DFT results

trigonal Mn2HF3 in P-3m1, #164 by r²SCAN+U → calculated density 3.60 g/cm^3, E_compound − E_competing phases 59 meV per atom
BiVO4 in Pbcn, temperature: 300 by Boltzmann equation in PET-MAD, on a structure that the potential relaxed and DFT didn't → average lattice thermal conductivity at 300 K from the Boltzmann transport equation with a machine-learned potential 1.40 W m-1 K-1, κph at 300 K along the most thermally conductive direction, from the BTE using a machine learning potential (MLP) 1.73 W m-1 K-1, Boltzmann-transport lattice thermal conductivity κl along the poorest-conducting direction at 300 K from a machine-learned force field 0.89 W m-1 K-1, κph anisotropy ratio (max/min, 300 K, MLFF + BTE) 1.94, isotopically pure mean κL at 300 K (MLIP, BTE) 1.40 W m-1 K-1, phonon ⟨Γ/ω⟩ at 300 K (MLIP, BTE) 5.49 %; vs measured: BiVO4 (C2/c): thermal conductivity = 1.74 W/(m K) (polycrystal, 96% dense, 295 K, laser flash diffusivity with DSC heat capacity)